Calculations on CaAg5Si (space group P4/mmm) (on the lattice of CaPd5Si) with PBEsol yield a phonon-induced electrical resistivity parallel to the basal plane at 300 K of 8.659 μΩ·cm, a ρc (phonon-limited, 300 K) of 10.53 μΩ·cm, an electron-phonon mass enhancement parameter λ of 0.303 and an average distance an electron travels between collisions at 300 K of 12.47 nm.
With r2SCAN, we obtain for β-tungsten a mean atomic volume of 16.1 A^3/atom. Experimentally, it has a volume of 16.42 Å³/atom (diffraction).
Calculations on Hf4N4At3Br (space group Fmm2, no. 42) with rVV10 yield a mean atomic volume of 24.7 A^3/atom.
With MACE-MPA-0 (machine-learned potential), we obtain for ZrRhPtPd (space group Pmmm, no. 47) a lowest zone-center optical phonon frequency (negative if imaginary) of 127.7 cm⁻¹.
Calculations on Ti2CSi (space group Pmn21, no. 31) with PBEsol yield an average DOS within approximately ±0.2 eV of the Fermi level of 0.358 states/eV per atom, a Hill-averaged shear modulus GH of 104.5 GPa, a Hill-averaged Young's modulus of 259.6 GPa, a Poisson's ratio (Hill) of 0.242, a polycrystalline longitudinal sound velocity of 8.074 km s⁻¹ and a S-wave velocity of the polycrystalline material of 4.712 km s⁻¹.
Calculations on anatase-type tin dioxide with r2SCAN yield a calculated lowest direct band-gap energy E_dir of 2.744 eV. In experiments on SnO2 (P42/mnm), the band gap is 3.6 eV (n-type).
Calculations on Ta5Zr (space group Cmmm, no. 65) with HSE06 yield a mean atomic volume of 18.8 A^3/atom.
With r²SCAN+D4, we obtain for SrBiS2Cl (space group C2/m, no. 12) (remark: doubtful: it includes the strain energy of another functional's geometry) a formation energy from the elements of -1.59 eV atom⁻¹.